{"formula": "rorisite (CaFCl)", "sg": "P4/nmm, #129", "case": "biaxially strained by -1.5% in the (001) plane", "xc": "LDA", "remark": "doubtful", "orientationally averaged effective hole mass (harmonic average) [m₀]": 6.019}
{"formula": "wurtzite cadmium(II) selenide", "case": "under 4 GPa pressure", "xc": "LDA", "orientationally averaged effective hole mass (harmonic average) [m₀]": 0.160, "experiment": "CdSe (P63mc) at ambient pressure: hole mass 0.6 m_e"}
{"formula": "cuprite (dicopper oxide)", "xc": "SCAN", "orientationally averaged effective hole mass (harmonic average) [m₀]": 0.414, "experiment": "hole mass 0.7 m_e (cuprite, single crystal, 1.2 K, magneto-absorption up to 32 T with exciton level fit)"}
{"formula": "AlSb", "sg": "F-43m", "xc": "WC", "orientationally averaged effective hole mass (harmonic average) [m₀]": 0.171, "experiment": "hole mass 0.4 m_e (zincblende, 300 K)"}
{"formula": "marcasite-type osmium diphosphide", "xc": "PBE", "remark": "doubtful", "orientationally averaged effective hole mass (harmonic average) [m₀]": 1.061}
{"formula": "GaBPSb", "sg": "P3m1", "xc": "LDA", "orientationally averaged effective hole mass (harmonic average) [m₀]": 0.240}
{"formula": "α-germanium(II) telluride", "xc": "LDA", "orientationally averaged effective hole mass (harmonic average) [m₀]": 0.130, "experiment": "hole mass 0.3 m_e (2e+20 carriers per cm³, density-of-states)"}
{"formula": "α-anhydrous beryllium sulfate", "case": "biaxially strained by -2.4% in the (001) plane", "xc": "PBEsol", "remark": "doubtful", "orientationally averaged effective hole mass (harmonic average) [m₀]": 4.058}
{"formula": "tetragonal Al1 In1 P2", "sg": "P4̄m2, #115", "case": "biaxially strained by +2.4% in the (100) plane", "xc": "PBE", "orientationally averaged effective hole mass (harmonic average) [m₀]": 0.244}
{"formula": "tetragonal Al2 P1 Sb1", "sg": "P4̄m2, #115", "case": "+1.5% uniaxial strain parallel to [001]", "xc": "LDA", "orientationally averaged effective hole mass (harmonic average) [m₀]": 0.233, "strain energy per atom [meV per atom]": 1.153, "uniaxial stress σ (positive in tension) [GPa]": 1.054}
{"formula": "zinc-blende ZnSe", "sg": "F4̄3m, #216", "case": "under 1.5 GPa pressure", "xc": "PBEsol", "orientationally averaged effective hole mass (harmonic average) [m₀]": 0.223, "experiment": "ZnSe (F-43m) at ambient pressure: hole mass 0.6 m_e (density-of-states)"}
{"formula": "B1 barium monoselenide", "case": "under 1.5 GPa pressure", "xc": "LDA", "orientationally averaged effective hole mass (harmonic average) [m₀]": 0.421}
{"formula": "zinc-blende carborundum", "case": "-3% uniaxial strain parallel to [001]", "xc": "PBE", "orientationally averaged effective hole mass (harmonic average) [m₀]": 0.492, "strain energy per atom [meV per atom]": 9.264, "uniaxial stress σ (positive in tension) [GPa]": -9.209, "experiment": "unstrained SiC (3C, F-43m): hole mass 0.45 m_e"}
{"formula": "zinc-blende AlAs", "sg": "F-43m", "xc": "r²SCAN", "orientationally averaged effective hole mass (harmonic average) [m₀]": 0.264}
{"formula": "delafossite copper(I) aluminate", "sg": "R3̄m, #166", "xc": "PBE", "remark": "doubtful", "orientationally averaged effective hole mass (harmonic average) [m₀]": 2.115, "experiment": "hole mass 0.6 m_e (delafossite 3R, single crystal, in the basal plane, 300 K, ARPES)"}
{"formula": "NaCl-type sodium bromide", "case": "under 6 GPa pressure", "xc": "PBE+D4", "orientationally averaged effective hole mass (harmonic average) [m₀]": 0.830}